## CdLi2SiSe4 (I-4, #82), uniaxial strain ε = -0.8% along [100]
PBEsol results
energy relative to the unstrained cell: 0.128 meV/atom
uniaxial stress, positive in tension: -0.213 GPa

## CsPbI3 (Cmcm)
SG4 results
remark: doubtful
mean electronic relative permittivity: 4.949
long-wavelength refractive index (mean over directions): 2.225
experiment: CsPbI3 (phase not stated): refractive index 2.46 (at 435 nm)

## Ga3AlSbAs3 (Amm2)
PBEsol results
bulk modulus: 64 GPa

## Bi2RuLiO6 (R3, #146)
HSE06 results
remark: not the ground state
net magnetic moment: 0.30 μB per atom

## CaMgYZn (P4mm)
r2SCAN results
formation energy: -0.21 eV per atom

## Cd2Si2PAs3 (C2)
r2SCAN results
mean electron effective mass: 0.12 electron masses

## Mo2VC (P63/mmc), on the lattice of Ti2VC
PBEsol results
density of states within about 0.2 eV of the Fermi level: 0.803 states/eV per atom
spin polarisation near the Fermi level: -3.88 %
largest spin moment on one atom: 0.635 μB

## ZnMn3C (Pm-3m, #221), under biaxial strain of -2.4% in the (110) plane
PBEsol results
volume: 10.6 Å³ per atom

## Al3AuHf3Si2 (P-62m, #189)
PBEsol results
remark: without LO-TO splitting
highest zone-center phonon frequency: 368 cm⁻¹

## Sr2PI (P-3m1, #164)
PBEsol results
remark: doubtful: two programs disagree under PBEsol
mean lattice thermal conductivity at 300 K: 1.146 W/(m K)
lattice thermal conductivity across the c axis at 300 K: 1.339 W/(m K)
lattice thermal conductivity along the c axis at 300 K: 0.760 W/(m K)
mean lattice thermal conductivity at 300 K with a single isotope of each element: 1.147 W/(m K)

## AuCuGa2O4 (P-6m2), on the lattice of AgCuGa2O4
PBEsol+U results
calculated band gap: 0.16 eV

## K4Se3S (P3m1)
HSE06 results
lowest optical phonon at the zone centre (negative if imaginary): 41.30 cm⁻¹

## CuAl2-type NiTa2 (I4/mcm, #140), under biaxial strain of +2% in the (100) plane
r2SCAN+SOC results
volume: 15.8 Å³ per atom
experiment: unstrained NiTa2 (I4/mcm): volume 15.55 Å³/atom (diffraction)

## Zn3CdSeS2Te (Cm, #8)
optB86b-vdW results
remark: doubtful: it includes the strain energy of another functional's geometry
energy of mixing from CdZn3S3Te and CdZn3Se3Te in the Cm structure: 5.409 meV/atom

## fcc Pd, under biaxial strain of +1.6% in the (110) plane
HSE06 results
calculated band gap: 0.00 eV
experiment: unstrained Pd (Fm-3m): band gap 0 eV (a metal, no gap)

## IrOsSrSe6 (P312, #149)
PBEsol results
density: 7.546 g/cm³
mean distance to the nearest neighbour: 2.531 Å
lattice constant a: 6.792 Å
lattice constant c: 5.200 Å
mean distance from the Os site to its 6 nearest neighbours: 2.475 Å